Computed values

Formula; Space group; System; Functional; Result; measured
NaInOS; Pmm2; -; DFT (PBE); "lattice parameter along the a axis 3.600 Å; b-axis length 3.954 Å; c-axis length 5.989 Å"; -
Hf3ZrO8; Pmm2; -; DFT (PBEsol); "lattice parameter along the a axis 3.561 Å; b-axis length 7.121 Å; c-axis length 5.142 Å"; -
SrTaNb2O6; Amm2; H substituting for O (next to 2 Nb), 1 in 18; DFT-LDA; "lattice parameter along the a axis 2.894 Å; b-axis length 11.63 Å; c-axis length 7.251 Å; avg. dopant–NN distance (2 neighbors) 2.051 Å; atomic volume change ΔΩ/Ω_0 -0.256 %"; -
SnSi11; Cm; Ga_Si (site 3 of 11), 1 in 33; DFT (PBE); "lattice parameter along the a axis 17.32 Å; b-axis length 3.880 Å; c-axis length 7.905 Å; avg. dopant–NN distance (4 neighbors) 2.506 Å; atomic volume change ΔΩ/Ω_0 0.175 %"; -
ordered Ta0.25Nb0.75O2; Cmmm; -; DFT (r2SCAN); "lattice parameter along the a axis 6.871 Å; b-axis length 6.974 Å; c-axis length 5.920 Å"; -
LiAgO; P-42m; Zn_Li, 1 in 8; DFT (PBE); "lattice parameter along the a axis 4.542 Å; c-axis length 8.599 Å; avg. dopant–NN distance (2 neighbors) 1.820 Å; atomic volume change ΔΩ/Ω_0 -1.490 %"; -
ilmenite-type MgSiO3; -; Au_Mg, 1 in 14; DFT-LDA; "lattice parameter along the a axis 4.715 Å; c-axis length 13.56 Å; avg. dopant–NN distance (6 neighbors) 2.227 Å; atomic volume change ΔΩ/Ω_0 1.656 %"; -
Pb6SeTe5; P-1; P_Te (site 2 of 3), 1 in 10; DFT (PBE); "lattice parameter along the a axis 4.538 Å; b-axis length 7.840 Å; c-axis length 12.11 Å; avg. dopant–NN distance (6 neighbors) 2.985 Å; atomic volume change ΔΩ/Ω_0 -2.995 %"; -
LiCdO2; R-3m; -; DFT (PBEsol); "lattice parameter along the a axis 3.198 Å; c-axis length 14.67 Å; theoretical density 5.801 g/cm3; ⟨d_NN⟩ 2.195 Å; smallest interatomic separation 2.174 Å"; -
Zr2NbMoC4; C2/m; -; DFT (PBE); "lattice parameter along the a axis 10.73 Å; b-axis length 3.212 Å; c-axis length 5.565 Å"; -
SrAuAs; P63/mmc; -; DFT (PBE); "lattice parameter along the a axis 4.523 Å; c-axis length 8.598 Å; theoretical density 7.839 g/cm3; ⟨d_NN⟩ 2.868 Å; mean interatomic distance between gold and its 3 nearest neighbouring atoms 2.611 Å"; -
LuScPt2Bi2; R3m; Au_Pt (next to 4 Bi, 3 Lu and 1 Sc), 1 in 8; DFT (r2SCAN); "lattice parameter along the a axis 4.654 Å; c-axis length 22.83 Å; avg. dopant–NN distance (8 neighbors) 2.904 Å; atomic volume change ΔΩ/Ω_0 1.319 %"; -
Ca3In2As4; Pnnm; -; DFT (PBEsol); "lattice parameter along the a axis 6.516 Å; b-axis length 16.03 Å; c-axis length 4.323 Å; theoretical density 4.778 g/cm3; ⟨d_NN⟩ 2.752 Å; smallest interatomic separation 2.642 Å"; "a = 6.595 Å (crystal structure determination, on the paper's own axes); Ca3In2As4 (orthorhombic): density 4.69 g/cm³ (calculated from X-ray cell)"
Ga4AlBi5; Cm; Si substituting for Ga (site 1 of 2), 1 in 12; DFT (PBEsol); "lattice parameter along the a axis 7.771 Å; b-axis length 22.41 Å; c-axis length 4.491 Å; avg. dopant–NN distance (4 neighbors) 2.723 Å; atomic volume change ΔΩ/Ω_0 0.401 %"; -
FeB-type TiB; -; W_Ti, 1 in 16; DFT (r2SCAN); "lattice parameter along the a axis 6.081 Å; b-axis length 3.045 Å; c-axis length 4.551 Å; avg. dopant–NN distance (7 neighbors) 2.368 Å; atomic volume change ΔΩ/Ω_0 -0.584 %"; -
diamond cubic Si; Fd-3m; -; DFT (PBEsol); lattice parameter along the a axis 5.432 Å; a = 5.43 Å (diamond, 300 K)